{"formula": "HgZn5S5Se", "sg": "#156", "case": "Cl substituting for S (Cl_S) (site 5 of 5), 1 in 20", "xc": "HSE06", "calculated widest band gap in the vicinity of the Fermi level [eV]": 1.696, "calculated occupied-unoccupied gap [eV]": 0.000}
{"formula": "Cd3PCl3", "sg": "#6", "xc": "HSE06", "calculated widest band gap in the vicinity of the Fermi level [eV]": 2.152, "calculated occupied-unoccupied gap [eV]": 2.152, "experimental value": "Cd3PCl3 (phase not stated): optical gap = 2.7 eV (UV-visible absorption)"}
{"formula": "La3BiO7", "sg": "#63", "xc": "HSE06", "calculated widest band gap in the vicinity of the Fermi level [eV]": 2.925, "calculated occupied-unoccupied gap [eV]": 2.925}
{"formula": "zincblende gallium phosphide", "xc": "HSE06", "calculated widest band gap in the vicinity of the Fermi level [eV]": 2.323, "calculated occupied-unoccupied gap [eV]": 2.323, "experimental value": "band gap = 2.24 eV (sphalerite, 298 K)"}
{"formula": "WMo3Se4Te4", "sg": "#25", "xc": "HSE12", "calculated widest band gap in the vicinity of the Fermi level [eV]": 1.387, "calculated occupied-unoccupied gap [eV]": 1.387}
{"formula": "InSbCl6", "sg": "#149", "xc": "HISS", "calculated widest band gap in the vicinity of the Fermi level [eV]": 4.150, "calculated occupied-unoccupied gap [eV]": 4.150}
{"formula": "Y2C3N6", "sg": "#12", "case": "Ge substituting for C (Ge_C) (site 1 of 2), 1 in 9", "xc": "HSE12", "calculated widest band gap in the vicinity of the Fermi level [eV]": 4.146, "calculated occupied-unoccupied gap [eV]": 4.146}
{"formula": "GeBi2Te4", "sg": "R-3m", "case": "Gd substituting for Bi, 1 in 8", "xc": "CAM-B3LYP", "calculated widest band gap in the vicinity of the Fermi level [eV]": 3.295, "calculated occupied-unoccupied gap [eV]": 3.295, "net spin magnetization integrated over the cell [μ_B]": 7, "maximum site-projected spin moment [μ_B]": 7.062, "experimental value": "undoped GeBi2Te4 (R-3m): band gap = 0.18 eV"}
{"formula": "chalcopyrite CdGeAs2", "sg": "I-42d", "case": "Te substituting for Cd, 1 in 8", "xc": "HSE06", "calculated widest band gap in the vicinity of the Fermi level [eV]": 0.251, "calculated occupied-unoccupied gap [eV]": 0.251, "experimental value": "undoped CdGeAs2 (I-42d): band gap = 0.57 eV"}
{"formula": "Ga2S2Te", "sg": "#109", "case": "As substituting for Ga (As_Ga), 1 in 12", "xc": "DD-r2SCANH", "calculated widest band gap in the vicinity of the Fermi level [eV]": 2.779, "calculated occupied-unoccupied gap [eV]": 2.779}
{"formula": "LiNbO3-type magnesium titanate", "xc": "r2SCAN+rVV10", "calculated widest band gap in the vicinity of the Fermi level [eV]": 3.839, "calculated occupied-unoccupied gap [eV]": 3.839, "experimental value": "MgTiO3 (R-3): band gap = 3.7 eV (298 K)"}
{"formula": "X1-gadolinium oxyorthosilicate", "xc": "PBEsol", "calculated widest band gap in the vicinity of the Fermi level [eV]": 3.174, "calculated occupied-unoccupied gap [eV]": 3.174, "experimental value": "band gap = 5.95 eV (monoclinic, single crystal)"}
{"formula": "Ag2Al2S3Te", "sg": "#5", "case": "Se substituting for S (Se_S) (site 2 of 2), 16.7% Se", "xc": "r²SCAN", "calculated widest band gap in the vicinity of the Fermi level [eV]": 1.992, "calculated occupied-unoccupied gap [eV]": 1.992}
{"formula": "Ge3Si13", "sg": "#25", "case": "Bi substituting for Ge (Bi_Ge) (site 3 of 3), 8.33% Bi", "xc": "r²SCAN", "calculated widest band gap in the vicinity of the Fermi level [eV]": 0.498, "calculated occupied-unoccupied gap [eV]": 0.000}
{"formula": "hafnium trisulfide", "sg": "#11", "xc": "HISS+SOC", "calculated widest band gap in the vicinity of the Fermi level [eV]": 2.430, "calculated occupied-unoccupied gap [eV]": 2.430, "experimental value": "optical gap = 2.8 eV (ZrSe3 type, optical absorption)"}
{"formula": "HgZn3SeTe3", "sg": "#38", "xc": "HSE06", "calculated widest band gap in the vicinity of the Fermi level [eV]": 0.915, "calculated occupied-unoccupied gap [eV]": 0.915}